{"formula": "CaRb2Cl2Br2", "sg": "I4/mmm", "xc": "DFT-PBEsol", "volume [Å³ per atom]": 34.3}
{"formula": "Ba3S2Se", "sg": "P-3m1", "xc": "PET-OMat-S (machine-learned potential)", "lowest optical phonon at the zone centre (negative if imaginary) [cm⁻¹]": 58.91}
{"formula": "AlIn2BAs4", "sg": "Amm2", "case": "biaxially strained by +0.75% in the (001) plane", "xc": "DFT-PBEsol", "remark": "without LO-TO splitting", "top optical phonon [cm⁻¹]": 524}
{"formula": "manganese disulfide", "sg": "R-3m", "case": "biaxially strained by +2.4% in the (0001) plane", "xc": "rVV10", "net moment [μB per atom]": 0.99}
{"formula": "orthorhombic zinc silicon nitride", "case": "+1.8% shear, axes [001] and [100]", "xc": "vdW-DF-cx", "energy relative to the unstrained cell [meV/atom]": 0.956, "shear stress [GPa]": 1.624}
{"formula": "NiMn2Cr", "sg": "Fm-3m", "case": "biaxially strained by +2.4% in the (001) plane", "xc": "DFT-PBEsol", "remark": "doubtful; without LO-TO splitting", "top optical phonon [cm⁻¹]": 263}
{"formula": "Fe3Ge", "sg": "Fm-3m", "xc": "DFT-PBEsol", "net moment [μB per atom]": 1.27, "experiment": "saturation moment per atom = 1.323 μB (saturation magnetisation)"}
{"formula": "BiAu4Sr4Sb3", "sg": "P-43m", "xc": "SG4", "energy of formation [eV per atom]": -0.70}